DFT results

DFT-PBEsol gives a neutral tin-on-silicon antisite (Sn_Si) in Sn2SiGe3 in P3m1, #156 (calculated in a cell of 24 atoms) a density of states within about 0.4 eV of the Fermi energy of 0.084 states/eV per atom. SCAN gives diamond cubic silicon an incompressibility of 100 GPa. In experiments on it, the bulk modulus is 99 GPa (diamond). optB88-vdW predicts that BN (boron nitride) in P-6m2, #187 has a computed bandgap energy of 4.34 eV. Measurements on it find an optical gap of 6.04 eV (deep-UV cryogenic micro-photoluminescence of the exciton). MACE-MPA-0 (machine-learned potential) predicts that a neutral boron vacancy (V_B) (site 3 of 3) in Al2B3N5 in R3m, #160 (40-atom supercell, referenced to the pure elements) has a formation energy of 5.11 eV. PBE0@PBE gives a film, in (11-20) orientation, of AlBN2 (~7 Å thick, indexed on the ordered crystal's axes) a computed bandgap energy of 4.38 eV. DFT-PBEsol gives Ta substituting for Nb in NbSF2 in P4/mmm (1 in 8) a cell length a of 4.052 angstrom, a c-axis lattice parameter of 4.677 angstrom, an average nearest-neighbor distance at the 4-coordinate dopant site of 1.995 angstrom and an atomic volume change ΔΩ/Ω_0 of -0.032 %. DFT-PBE predicts that AlGaIn2As2P2 in Pmm2, #25 has an incompressibility of 62 GPa. DFT-PBE gives the (100) surface of FeNiB2 in Pmn21 (4.6 Å film) (remark: doubtful) a density of states within about 0.2 eV of the Fermi energy of 0.516 states/eV per atom. DFT-PBE gives a neutral N vacancy (site 2 of 6) in InGa4AlN6 in P3m1 (36-atom cell) (remark: doubtful) a net magnetic moment of the simulation cell (spin only) of 0.125 μ_B and a maximum spin magnetic moment on a single atom of 0.016 μ_B. DFT-r2SCAN predicts that the (001) surface of rock-salt HfN in Fm-3m (4.5 Å film) has a density of states within about 0.2 eV of the Fermi energy of 0.447 states/eV per atom. DFT (LDA) gives a (11-20)-oriented surface of lanthanum cobalt germanide (LaCo2Ge) in R-3m, #166 (6.1 Å slab) a mean nearest-neighbor separation of 2.345 angstrom, a slab thickness between the outermost nuclei of 4.375 angstrom and a minimum distance between any two atoms of 2.248 angstrom. DFT-PBEsol gives P substituting for C (site 1 of 2) in Si5C2Ge3 in Cm (1 in 6) an energy of substitution of -1.74 eV. PET-OMAD-S (machine-learned potential) gives SnSi4C5 in Cm, #8 a polycrystalline shear wave velocity of 5.804 km/s and a θ_D from elastic constants of 850.1 K. DFT-PBE gives epsilon-iron monosilicide in P213, #198 (remark: doubtful: it includes the strain energy of another functional's geometry) a heat of formation of -0.51 eV/atom. Experimentally, it has a formation enthalpy of -78.659 kJ/mol, or -0.40762 eV/atom (298 K). DFT-PBEsol gives alpha-sodium metavanadate in C2/c, #15 a cell length a of 10.65 angstrom, a b-axis length of 9.536 angstrom, a c-axis lattice parameter of 5.897 angstrom, a ρ of 2.874 g/cm^3, a mean nearest-neighbor separation of 1.815 angstrom and a cell angle beta (conventional cell) of 109.8 °. When it is measured, a = 10.543, b = 9.458, c = 5.876 Å (powder XRD, on the paper's own axes) and the density is 2.91 g/cm³ (α, monoclinic, single crystal, directly measured). PBE+D3(BJ) gives a sheet of ScInSe3 in P3m1 (1 layer) a hole eff. mass (directional harmonic avg.) of 0.328 m₀.